DFT results

1. titanium mononitride, (001) in-plane biaxial strain of +2.25%: PET-OMAD-S (machine-learned potential) (remark: without LO-TO splitting) top optical phonon 554 cm⁻¹
2. ordered SnS1.25Se0.75 (P3m1), (0001) in-plane biaxial strain of +1%: PBE+D3(BJ) volume 23.9 Å³ per atom
3. Cd3H4O5 (P-3m1): MACE-MPA-0+D3(BJ) (machine-learned potential) bulk modulus 37 GPa
4. ordered Hg2Sn0.5Ge0.5Se4 (C2), +3.6% strain along the [010] axis, no transverse cell relaxation: r2SCAN energy relative to the unstrained cell 4.283 meV/atom, uniaxial stress, positive in tension 1.315 GPa
5. sodium manganese trifluoride (Pm-3m): PBE (remark: not the ground state) density 3.042 g/cm³, mean distance to the nearest neighbour 2.270 Å, lattice constant a 4.192 Å, mean distance from the Na site to its 12 nearest neighbours 2.964 Å [experiment: NaMnF3 (Pnma): density 3.48 g/cm³]
6. marcasite-type RuSb2 (Pnnm): HSE06 calculated band gap 0.57 eV [experiment: band gap 0.33 eV (electrical transport)]
7. AuAg3 (Cmmm): PBE energy of formation -0.04 eV per atom
8. HfTa2C3 (C2/m), under uniaxial strain of +3% in the [010] direction: PBE density of states within about 0.4 eV of the Fermi level 0.289 states/eV per atom, energy relative to the unstrained cell 14.78 meV/atom, uniaxial stress, positive in tension 13.65 GPa
9. ordered Hf1.5Ti1.5N2 (R32), at 4 gigapascals: r2SCAN change in volume -1.663 %
10. Na2HPO4 (P21), +1% uniaxial strain along [010]: PET-OMat-S (machine-learned potential) volume 11.9 Å³ per atom
11. SrSi6N8 (Imm2), under uniaxial strain of -3% in the [001] direction: r2SCAN mean electron mass 1.68 electron masses
12. YSc2AlN4 (Cccm): PET-OMAD-S+D3(BJ) (machine-learned potential) shear modulus (Hill average) 143.8 GPa, Young's modulus (Hill average) 350.3 GPa, highest zone-centre vibration of the computed cell 713.1 cm⁻¹, energy relative to the I4/mmm order 21.78 meV/atom
13. ordered Pt2Ge0.5Si0.5 (Pmmn), cell parameters taken from Ni4GeSi: PBE mean distance to the nearest neighbour 2.357 Å, mean distance from the Pt site to its first shell of neighbours 2.564 Å
14. Hg2ZnS3 (I-4m2): Stillinger-Weber (force field) (remark: without LO-TO splitting) top optical phonon 435 cm⁻¹
15. Sc2O2Se (I4/mmm): PBE energy of formation -2.87 eV per atom
16. CaHfAu8Sb4 (C2/m): PBE density of states within about 0.4 eV of the Fermi level 0.372 states/eV per atom